Simulation summary

L12 Ni3Mn; WC; magnetic moment per atom 1.15 μB per atom; vs measured: saturation moment per atom 1.02 μB (atomically ordered)
Fe2Si [P-3m1]; r²SCAN; magnetic moment per atom 1.13 μB per atom
chromium diantimonide [#34]; PBE; magnetic moment per atom 0.00 μB per atom; vs measured: CrSb2 (I4/mcm): saturation moment per atom 0.4 μB (saturation moment)
NiY2O4 [#139]; r²SCAN; magnetic moment per atom 0.28 μB per atom
SrB2CrO6 [#2]; r²SCAN; magnetic moment per atom 0.20 μB per atom
FePt2Ni [P4/mmm], +2% biaxial strain in the (110) plane; PBE; magnetic moment per atom 1.19 μB per atom
cubic Mo4GaSe8, (001) plane strained biaxially by +1.6%, remaining dimensions unchanged; PBEsol (remark: doubtful: the smearing may have much effect on the result); magnetic moment per atom 0.07 μB per atom
Ti3RuFe4C2 [#127]; PBE; magnetic moment per atom 0.00 μB per atom